At the DFT (LDA) level, Li2AuAgSn2 (#187) ((0001) plane strained biaxially by -1%) shows a lattice strain Δd/d0 of the (0001) planes of 0.382 %.

According to PET-OMat-S (machine-learned potential), kappa-Al2O3 has a volume of 9.3 A^3/atom. As measured, it has a volume of 9.03 Å³/atom (diffraction).

According to rev-vdW-DF2, Ca3Cu2O4Cl2 (#139) has a density of states within about 0.4 eV of the Fermi energy of 0.151 states/eV per atom.

At the DFT (r2SCAN) level, AgCrSeTe (#160) shows a density of states within about 0.2 eV of the Fermi energy of 0.426 states/eV per atom, a mean carrier speed at the Fermi energy of 4.040 10⁵ m/s, an electron spin polarization in an energy window around EF of 91.90 % and a largest local spin magnetic moment μ_spin of 3.430 μ_B.